When AlB2-type TiB₂ is calculated with DFT-PBEsol, the density of states within about 0.4 eV of the Fermi energy is 0.130 states/eV per atom, the isotropic shear modulus μ (Hill approximation) is 269.6 GPa, the polycrystalline Young's modulus (Hill) is 604.4 GPa, the second-order elastic constant C11 is 676.0 GPa, the second-order elastic constant C12 is 71.71 GPa and the second-order elastic constant C13 is 110.5 GPa. When TiB2 (P6/mmm) is measured, the shear modulus is 259 GPa (hexagonal, average shear modulus), the Young's modulus is 560 GPa (hexagonal), the C11 is 690 GPa (single crystal), the C12 is 56.5 GPa (single crystal, 300 K, rectangular parallelepiped resonance) and the C13 is 95.25 GPa (single crystal, 300 K). We ran DFT-PBE on rock salt TiN and found that its density of states within about 0.4 eV of the Fermi energy is 0.423 states/eV per atom. When AlB2-type TaB₂ is calculated with revTPSS, the density of states within about 0.4 eV of the Fermi energy is 0.319 states/eV per atom. We ran DFT-r2SCAN on Pb₃Sr₅ in #139 (remark: doubtful) and found that its density of states within about 0.4 eV of the Fermi energy is 0.549 states/eV per atom. When Pd₄CaSrP₄ in #65 is calculated with WC, the density of states within about 0.4 eV of the Fermi energy is 0.379 states/eV per atom. We ran DFT-PBEsol on LiK in #221 and found that its density of states within about 0.4 eV of the Fermi energy is 0.635 states/eV per atom, its isotropic shear modulus μ (Hill approximation) is 2.27 GPa, its polycrystalline Young's modulus (Hill) is 6.07 GPa, its frequency of the highest optical mode at Γ in the computed cell is 168.3 1/cm, its mixing energy relative to K and Li in the Im3̄m structure is 165.3 meV per atom and its Poisson's ratio (Voigt–Reuss–Hill average) is 0.339. When RhAg₃Sc₄ in #229 is calculated with DFT-PBEsol, the density of states within about 0.4 eV of the Fermi energy is 0.819 states/eV per atom, the isotropic shear modulus μ (Hill approximation) is 38.70 GPa, the polycrystalline Young's modulus (Hill) is 103.5 GPa, the frequency of the highest optical mode at Γ in the computed cell is 239.5 1/cm, the energy of mixing ΔE_mix (reference states: ScRh and ScAg, both in space group Pm3̄m) is 36.64 meV per atom and the Poisson's ratio (Voigt–Reuss–Hill average) is 0.337. When TiHf₃C₄ in #221 is calculated with optB88-vdW, the density of states within about 0.4 eV of the Fermi energy is 0.149 states/eV per atom. We ran DFT-PBE on PdRh in P4/mmm and found that its density of states within about 0.4 eV of the Fermi energy is 1.769 states/eV per atom and its mixing energy relative to Pd and Rh in the Fm3̄m structure is 108.4 meV per atom. When LaCa in #123 is calculated with DFT (LDA), the density of states within about 0.4 eV of the Fermi energy is 1.644 states/eV per atom, the isotropic shear modulus μ (Hill approximation) is 12.15 GPa, the polycrystalline Young's modulus (Hill) is 31.58 GPa, the frequency of the highest optical mode at Γ in the computed cell is 184.7 1/cm, the Poisson's ratio (Voigt–Reuss–Hill average) is 0.300 and the polycrystalline longitudinal sound velocity is 3.163 km/s. When Ni₂ZrSi₂ in #69 is calculated with DFT-PBEsol, the density of states within about 0.4 eV of the Fermi energy is 0.606 states/eV per atom, the isotropic shear modulus μ (Hill approximation) is 88.74 GPa, the polycrystalline Young's modulus (Hill) is 229.5 GPa, the frequency of the highest optical mode at Γ in the computed cell is 498.8 1/cm, the Poisson's ratio (Voigt–Reuss–Hill average) is 0.293 and the polycrystalline longitudinal sound velocity is 6.804 km/s. We ran TPSS on OsRu₂Ti₃ in #164 and found that its density of states within about 0.4 eV of the Fermi energy is 0.259 states/eV per atom and its energy of mixing ΔE_mix (reference states: TiOs and TiRu, both in space group Pm3̄m) is -0.685 meV per atom.